Within HSE06 hybrid DFT, scheelite-type YVO4 (I41/a, #88) (-1% equibiaxial strain in (100)) is found to have a calculated smallest direct gap of 4.365 eV. In experiments on unstrained YVO4 (I41/amd), the optical gap is 4.0 eV (approximate absorption edge). Within HSE06 hybrid DFT, Li2RaGeSe4 (I-42m, #121) (-1.6% equibiaxial strain in (001)) is found to have a calculated smallest direct gap of 2.426 eV, an energy relative to the unstrained cell of 2.731 meV/atom and a mean in-plane stress, positive in tension of -1.028 GPa. HfZrSnS6 (Cm, #8) (+2% (001) biaxial strain, out-of-plane dimension fixed) was studied in CAM-B3LYP, where its calculated smallest direct gap equals 4.842 eV. InSbGeTe4 (R3m, #160) was studied in TASK, where its calculated smallest direct gap equals 0.916 eV. Within HSE06 hybrid DFT, K2TeI4 (I4/mmm, #139) is found to have a calculated smallest direct gap of 2.345 eV and a hole mass (harmonic mean over directions) of 3.107 m_e. SrClBr (R-3m, #166) (+0.5% equibiaxial strain in (11-20)) was studied in HSE06 hybrid DFT, where its calculated smallest direct gap equals 6.178 eV. Within HSE06 hybrid DFT, Ag3AuSe2 (R32) (-1% uniaxial strain along [11-20]) is found to have a calculated smallest direct gap of 1.168 eV, an energy relative to the unstrained cell of 0.186 meV/atom and a uniaxial stress, positive in tension of -0.264 GPa. When unstrained Ag3AuSe2 (I4132) is measured, the band gap is 0.9 eV (powder, diffuse reflectance). Within HSE06 hybrid DFT, Sr2CN2O (R-3m, #166) is found to have a calculated smallest direct gap of 5.086 eV.